Computed values

Task: estimate the GGA-PBEsol result for a neutral Al vacancy in Ga2AlN3 (Imm2) (30-atom cell, from the pure elements).
Answer: defect formation energy 9.33 eV

Task: estimate the HSE06@PBE result for Al_Ga (q = 0) (site 1 of 3) in trigonal InGa3Al2N6 (P3m1, no. 156) (supercell of 36 atoms).
Answer: calculated maximum bandgap in the neighbourhood of the Fermi energy 2.149 eV and calculated gap between the highest occupied and lowest unoccupied levels 2.149 eV

Q: What does GGA-PBEsol give for Si_P (next to 2 Ga and 2 In) in tetragonal InGa2P3 (I-4m2, no. 119) (with 16.7% silicon)?
A: The lattice parameter c is 17.24 angstrom, the average distance from the impurity site to the 4 nearest atoms is 2.473 angstrom and the change in average atomic volume is 1.076 %.

Task: estimate the GGA-PBE result for the (001) facet of bcc Mo (4.7 Å thick film) (remark: doubtful: it includes the strain energy of another functional's geometry).
Answer: specific surface energy 3.45 J/m²
In experiments on Mo (bcc, Im-3m), the mean surface energy is 2.2 J/m².

Q: What does GGA-PBE give for the (111) facet of cuprite (Cu2O) (9.8 Å thick film)?
A: The valence band maximum below the vacuum level is 4.85 eV.
Experimentally, the (111) surface of Cu2O (Pn-3m) has an ionisation energy of 5.78 eV ((111) face, 90 K, 6 eV laser photoemission).

Task: estimate the RPBE result for the (100) facet of monoclinic GaAlS3 (C2/m, no. 12) (15.1 Å thick film) (remark: doubtful: it includes the strain energy of another functional's geometry).
Answer: specific surface energy 0.07 J/m²

Q: What does r2SCAN+rVV10 give for the (110) facet of cubic Li2AgSn (F-43m, no. 216) (7.0 Å thick film)?
A: The work function is 4.08 eV.

Q: What does RPBE give for the (101) facet of tetragonal KFe2As2 (I4/mmm, no. 139) (7.1 Å thick film)?
A: The N(E) within ~0.2 eV of EF is 0.747 states/eV per atom, the spin polarisation near the Fermi level is -54.64 % and the largest local spin magnetic moment μ_spin is 2.106 Bohr magnetons.

Task: estimate the GGA-PBEsol result for Ti2N2O (Cmc21) (remark: without LO-TO splitting).
Answer: highest-frequency Γ mode without LO–TO splitting 870 cm⁻¹

Q: What does r²SCAN give for S_C in rhombohedral TiHfCN (R3m, no. 160) (substitution level 1/7) (remark: doubtful: it includes the strain energy of another functional's geometry)?
A: The substitution energy is 0.43 eV.

Q: What does rSCAN give for marcasite FeTe2 (Pnnm)?
A: The N(E) within ~0.4 eV of EF is 0.120 states/eV per atom.

Task: estimate the r²SCAN result for the (11-20) facet of hexagonal LiCuPb (P6_3/mmc, no. 194) (4.7 Å thick film).
Answer: N(E) within ~0.2 eV of EF 0.516 states/eV per atom

Task: estimate the revPBE+U result for rhombohedral Pb2ZrTiO6 (R3m, no. 160).
Answer: cell volume per atom 14.2 A^3/atom

Q: What does GGA-PBEsol give for the (11-20) surface of Zn4SSe2Te (P3m1) (4.1 Å film) (remark: doubtful: it includes the strain energy of another functional's geometry)?
A: The specific surface energy is 0.34 J/m².

Q: What does GGA-PBEsol give for a freestanding sheet of rhombohedral GeSb2Te4 (R3m, no. 160) (1 ML) (remark: doubtful)?
A: The electron affinity χ is 4.87 eV.

Task: estimate the HSE03 result for a freestanding sheet of Ga2SeS (remark: doubtful: it includes the strain energy of another functional's geometry).
Answer: mixing enthalpy ΔH_mix with respect to GaSe and GaS in the same 2D structure 4.525 meV per atom

Task: estimate the LDA result for NbMoS4 (Pmn21) (remark: doubtful: it includes the strain energy of another functional's geometry).
Answer: formation enthalpy -0.89 eV/atom

Task: estimate the HSE result for the (11-20) facet of rhombohedral Al5P3As2 (R3m, no. 160) (5.9 Å thick film) (remark: doubtful: the step to a band edge, which was taken from another method's bands, may not hold here).
Answer: electron affinity χ 4.98 eV

Q: What does RPBE give for a film, in (11-20) orientation, of CoAg (about 8 Å thick, with palladium in place of the outermost silver)?
A: The work function is 4.35 eV.

Q: What does r²SCAN give for Vac_Au (q = 0) (4-fold site) in tetragonal ThAu2Al2 (P4/nmm, no. 129) (supercell of 30 atoms)?
A: The avg. 1NN radial relaxation around the defect (+ outward, − inward) is -0.142 angstrom and the maximum host-atom displacement is 0.144 angstrom.

Q: What does RPBE give for the (100) facet of orthorhombic PtGe2 (Pnnm, no. 58) (11.6 Å thick film)?
A: The N(E) within ~0.2 eV of EF is 0.481 states/eV per atom.

Q: What does r²SCAN give for the (010) facet of orthorhombic PdGe (5.3 Å thick film)?
A: The N(E) within ~0.4 eV of EF is 0.413 states/eV per atom.

Q: What does PBE+D3(BJ) give for orthorhombic BiSbS2I2 (Pmc2_1, no. 26) (remark: doubtful)?
A: The harmonic mean of the directional hole effective masses is 0.499 mₑ.

Q: What does r²SCAN give for Pb substituting for Al (next to 4 As) in Al4PAs3 (Pmm2) (25% Pb)?
A: The a is 4.042 angstrom, the unit-cell parameter b is 8.285 angstrom, the lattice parameter c is 5.850 angstrom, the average distance from the impurity site to the 4 nearest atoms is 2.802 angstrom and the change in average atomic volume is 10.13 %.